crystal & symmetry & system & theory & result & measured \\
\hline
alpha-GeSe & Pnma & -1.5% biaxial strain in the (001) plane & DD-r²SCANH & calculated minimum direct band gap 1.411 eV & unstrained GeSe (Pnma): smallest direct gap 1.15 eV (single crystal, room-temperature absorption) \\
tetragonal BeGeP₂ & I-42d, #122 & - & optPBE-vdW & calculated minimum direct band gap 1.377 eV & - \\
orthorhombic Al₂In₂PAsSb₂ & Fmm2, #42 & +1% [100] uniaxial strain & r2SCAN meta-GGA & calculated minimum direct band gap 0.684 eV & - \\
CsCl-type cesium iodide & - & at a pressure of 1 GPa & r2SCAN meta-GGA & calculated minimum direct band gap 4.631 eV & CsI (B2 (CsCl type), Pm-3m): band gap 6.4 eV (at zero pressure) \\
tetragonal ordered GaAs₀.₅Sb₀.₅ & P-4m2, #115 & - & B1WC & calculated minimum direct band gap 0.731 eV & GaAs0.5Sb0.5 (alloy, F-43m): band gap 0.81 eV \\
herzenbergite (tin(II) sulfide) & - & +2% (100) biaxial strain, out-of-plane dimension fixed & HSEsol & calculated minimum direct band gap 1.857 eV & unstrained SnS (orthorhombic puckered-layer (Pmcn), Pnma): smallest direct gap 1.28 eV (300 K, polarized reflection/transmission) \\
Ga2TeSSe & Cc & - & SCAN0 & calculated minimum direct band gap 3.436 eV & - \\
orthorhombic CsMg₂Cd₂As₃ & Pmmm, #47 & using the CsMg₂Zn₂As₃ cell parameters & HSE06 hybrid DFT & calculated minimum direct band gap 1.194 eV & - \\
monoclinic KLiCdS₂ & P2/c, #13 & - & DSH+SOC & calculated minimum direct band gap 3.989 eV & - \\
rhombohedral GeSc₂Te₄ & R-3m, #166 & (0001) in-plane biaxial strain of +1.5% & HSE06 hybrid DFT & calculated minimum direct band gap 1.527 eV & - \\
trigonal SrMg₂SbBi & P3m1, #156 & using the BaMg₂SbBi cell parameters & GLLB-SC & calculated minimum direct band gap 1.723 eV & - \\
monoclinic TlHfS₂Cl & P2₁/m, #11 & - & HSE06 hybrid DFT & calculated minimum direct band gap 2.224 eV & - \\
tetragonal B₂NP & I-42d, #122 & (001) in-plane biaxial strain of -2.4% & B3PW91 & calculated minimum direct band gap 4.081 eV & - \\
tetragonal FrTl₂NbS₄ & I-42m, #121 & +0.8% [110] uniaxial strain & rev-vdW-DF2 & calculated minimum direct band gap 2.538 eV & - \\
monoclinic ordered Sn₀.₅Ge₀.₅Se₂ & C2, #5 & -1% [100] uniaxial strain & HSE06 hybrid DFT & calculated minimum direct band gap 2.451 eV; strain energy 0.131 meV/atom; tension-positive uniaxial stress -0.134 GPa & - \\
monoclinic GeHfO₃ & P2₁/m, #11 & - & DFT-LDA & calculated minimum direct band gap 2.640 eV & - \\
monoclinic YSc₂In₂N₅ & C2/m, #12 & - & r2SCAN meta-GGA & calculated minimum direct band gap 1.887 eV & - \\
Hg2Zn3Se4Te & R3m & at 2 GPa & r²SCANh & calculated minimum direct band gap 0.736 eV & - \\
trigonal MgHgZnSe₃ & P3m1, #156 & (11-20) in-plane biaxial strain of -1% & r2SCAN meta-GGA & calculated minimum direct band gap 0.724 eV & - \\
rhombohedral KCa₂InCl₆ & R3, #146 & - & DFT (PBEsol) & calculated minimum direct band gap 3.674 eV & - \\
tetragonal ordered Mg₀.₅Zn₀.₅O & I-42d, #122 & - & HLE17 & calculated minimum direct band gap 3.481 eV & Mg0.5Zn0.5O (alloy, P63mc): band gap 4.5 eV (film) \\
NbPtTl & F-43m & - & GW (G0W0 from r²SCAN) & calculated minimum direct band gap 1.159 eV & - \\
triclinic AlPO₃Se & P1, #1 & - & vdW-DF3-opt2 & calculated minimum direct band gap 3.548 eV & - \\
trigonal Mg₂Cd₃HgS₆ & P3m1, #156 & - & HISS+SOC & calculated minimum direct band gap 2.302 eV & - \\
tetragonal ordered AlP₀.₄As₀.₆ & I-4m2, #119 & (110) in-plane biaxial strain of -2% & r²SCAN+D3(BJ)-ATM & calculated minimum direct band gap 1.745 eV & - \\
monoclinic cesium hydrogen sulfide & P2₁/m, #11 & - & evGW0@r²SCAN & calculated minimum direct band gap 5.912 eV & - \\
Si2CN4 & Aea2 & +1.5% shear strain between [001] and [100] & DFT-LDA & calculated minimum direct band gap 4.267 eV & - \\
anatase (titania) & - & -0.8% [001] uniaxial strain & HSE06 hybrid DFT & calculated minimum direct band gap 4.006 eV; strain energy 0.328 meV/atom; tension-positive uniaxial stress -1.079 GPa & unstrained TiO2 (anatase, I41/amd): smallest direct gap 3.98 eV (experiment quoted from earlier work) \\
scheelite-type hafnium germanate & - & - & MN15 & calculated minimum direct band gap 8.447 eV & - \\
monoclinic HfZr₂O₆ & Cm, #8 & - & HSE06 hybrid DFT & calculated minimum direct band gap 5.675 eV & - \\
Mg3BN3 & P4/mmm & - & HSE06 hybrid DFT & calculated minimum direct band gap 1.563 eV; harmonic mean of the directional hole effective masses 0.928 mₑ; G_Hill 57.96 GPa; VRH-averaged elastic modulus E 150.7 GPa; elastic stiffness coefficient c11 295.9 GPa; elastic stiffness coefficient c12 19.08 GPa & - \\
rhombohedral ordered Cs₀.₅K₀.₅Br & R-3m, #166 & - & DFT-LDA & calculated minimum direct band gap 4.182 eV & - \\